| Compound | Symmetry | System | Theory | Remark | Result | experiment |
|---|---|---|---|---|---|---|
| cubic Laves phase LuFe$_{2}$ | - | spins antiparallel between neighbouring (001) planes | DFT-PBE | - | electronic DOS in a window of about ±0.2 eV centered on the Fermi energy 1.684 states/eV per atom; maximum site-projected spin moment 1.322 μ_B; ΔE relative to the FM-initialized calculation 164.8 meV per Fe atom | LuFe2 (Fd-3m): ordered moment 1.67 μB (for Fe, polarized neutron scattering) |
| MnPtAl$_{4}$ | I422 | cell parameters taken from MnCuAl$_{4}$ | optB88-vdW | - | electronic DOS in a window of about ±0.2 eV centered on the Fermi energy 0.496 states/eV per atom; maximum site-projected spin moment 1.572 μ_B | - |
| MgSnSb$_{2}$ | R3m | - | DFT (LDA) | doubtful | electronic DOS in a window of about ±0.2 eV centered on the Fermi energy 0.170 states/eV per atom | - |
| AlB$_{3}$Sb$_{4}$ | P$\bar{6}$m2 | - | DFT-PBE | - | electronic DOS in a window of about ±0.2 eV centered on the Fermi energy 0.323 states/eV per atom | - |